Computed values

Compound  Symmetry  Case  Functional  Remark  Result  experiment
monoclinic C₂H₆Mg  No. 14  -  r2SCAN+D3(BJ)  doubtful  lattice parameter c 7.252 Å  -
rhombohedral C₆F₁₅P  No. 148  external pressure of 3 GPa  HSE06+D3  -  computed direct band gap 6.236 eV  -
orthorhombic GaTlTe₂  No. 40  -  LDA  doubtful  directionally averaged hole effective mass (harmonic mean) 0.728 m0  GaTlTe2 (I4/mcm): hole mass = 0.73 m_e (Hall effect analysis)
tetragonal PdNi₃Mn  No. 107  -  GGA-PBEsol  -  magnetization M 0.9 μ_B/atom  -
hexagonal Ni₆PtPd  No. 187  ferromagnetic configuration  LDA  doubtful: it includes the strain energy of another functional's geometry  heat of formation 0.0 eV per atom  -
tetragonal Ir₈Mo  No. 139  -  HSE  doubtful: it includes the strain energy of another functional's geometry  heat of formation -0.2 eV per atom  -
monoclinic SiSeS  No. 6  -  HSE06+D3  -  cell volume per atom 28 Å³ per atom  -
Ta16Cu2Au2AlGa3  I422  at 1.5 GPa  GGA-PBEsol  -  computed band gap 0.0 eV  -
monoclinic Ge₂TeSe₆  No. 12  -  rev-vdW-DF2  -  average DOS within approximately ±0.2 eV of the Fermi level 0.234 states/eV per atom  -
tetragonal Ag₃Ti₂  No. 139  external pressure of 15 GPa  r²SCAN  -  a 3.289 Å; lattice parameter c 14.37 Å; crystallographic density Dx 8.959 g/cm3; avg. NN distance rNN 2.733 Å; minimum first-shell coordination distance d_min of Ag 2.733 Å; longest Ag–neighbour distance in the first coordination sphere 2.878 Å  -
tetragonal TiZrMg₂O₆  No. 123  -  DD-r2SCANH  -  computed band gap 2.5 eV  -
trigonal Ga₂Al₄AsBi₅  No. 156  +1% (11-20) biaxial strain  GGA-PBEsol  -  E_strain 1.400 meV atom⁻¹; mean in-plane stress σ∥ (positive = tensile) 0.843 GPa  -
Hf3Si2O10  R-3m  -  r²SCAN  -  crystallographic density Dx 8.726 g/cm3; avg. NN distance rNN 1.964 Å; a 3.538 Å; lattice parameter c 39.59 Å; average distance from the Si site to its 8 nearest neighbors 2.015 Å  -
orthorhombic Al₆Rh₂IrCo₂Ru  No. 42  -  GGA-PBEsol  -  polycrystalline P-wave velocity 6.697 km s⁻¹; polycrystalline transverse sound velocity 3.870 km s⁻¹; Debye temperature (elastic) 550.1 K  -
NbWHf2Te8  Pmm2  -  rev-vdW-DF2  -  heat of formation -0.4 eV per atom  -
orthorhombic CdAg₂SiSe₂Te₂  No. 42  +1% (001) biaxial strain  GGA-PBEsol  -  cell volume per atom 28 Å³ per atom  -